When hexagonal Ti₃GeC₂ (P6₃/mmc, No. 194) is calculated with SCAN (remark: without LO-TO splitting), the maximum zone-center phonon frequency (no LO-TO splitting) is 681 1/cm. Experimentally, it has a highest zone-centre phonon of 664 cm⁻¹ (highest Raman-active mode, A1g, Raman spectroscopy).
We ran SCAN on kalininite (zinc thiochromite) (remark: without LO-TO splitting) and found that its maximum zone-center phonon frequency (no LO-TO splitting) is 391 1/cm.
When rock-salt lithium chloride (Fm3̄m, No. 225) is calculated with PET-OMAD, harmonic, on a structure that the potential relaxed and DFT didn't (remark: without LO-TO splitting), the maximum zone-center phonon frequency (no LO-TO splitting) is 199 1/cm. In experiments on LiCl (Fm-3m), the highest zone-centre phonon is 201 cm⁻¹ (film, far-infrared transmission).
When rhombohedral tetracesium lead hexabromide is calculated with revPBE (remark: without LO-TO splitting), the maximum zone-center phonon frequency (no LO-TO splitting) is 109 1/cm. In the lab, Cs4PbBr6 (R-3c) shows a highest zone-centre phonon of 126 cm⁻¹ (film, Raman spectroscopy).
When AlNb₂C MAX phase (P6₃/mmc, No. 194) is calculated with optB86b-vdW (remark: without LO-TO splitting), the maximum zone-center phonon frequency (no LO-TO splitting) is 640 1/cm.
When B1 calcium sulphide is calculated with PET-OMAD, harmonic, on a structure that the potential relaxed and DFT didn't (remark: without LO-TO splitting), the maximum zone-center phonon frequency (no LO-TO splitting) is 230 1/cm. Experiment gives it a highest zone-centre phonon of 229 cm⁻¹ (single crystal, infrared reflection).
We ran r²SCAN+rVV10 on trigonal rubidium iron molybdate (P3̄m1, No. 164) (remark: without LO-TO splitting) and found that its maximum zone-center phonon frequency (no LO-TO splitting) is 979 1/cm.
We ran PET-MAD, harmonic, on a structure that the potential relaxed and DFT didn't on 2H-WSe2 (P63/mmc) (remark: without LO-TO splitting) and found that its maximum zone-center phonon frequency (no LO-TO splitting) is 312 1/cm. In experiments on it, the highest zone-centre phonon is 310 cm⁻¹ (resonant Raman scattering).
We ran rev-vdW-DF2 on rutile-type ruthenium(IV) oxide (remark: without LO-TO splitting) and found that its maximum zone-center phonon frequency (no LO-TO splitting) is 701 1/cm. In experiments on it, the highest zone-centre phonon is 716 cm⁻¹ (rutile, single crystal, B2g, highest of Raman-active modes only, Raman scattering).
We ran r²SCANh on cubic strontium chloride (remark: without LO-TO splitting) and found that its maximum zone-center phonon frequency (no LO-TO splitting) is 183 1/cm.
We ran BEEF-vdW on tetragonal C12A7 (I4̄, No. 82) (remark: without LO-TO splitting) and found that its maximum zone-center phonon frequency (no LO-TO splitting) is 894 1/cm.
We ran vdW-DF2 on monoclinic iron phosphorus trisulfide (C2/m, No. 12) (remark: without LO-TO splitting) and found that its maximum zone-center phonon frequency (no LO-TO splitting) is 501 1/cm. In the lab, it shows a highest zone-centre phonon of 579 cm⁻¹ (single crystal, 295 K, Raman).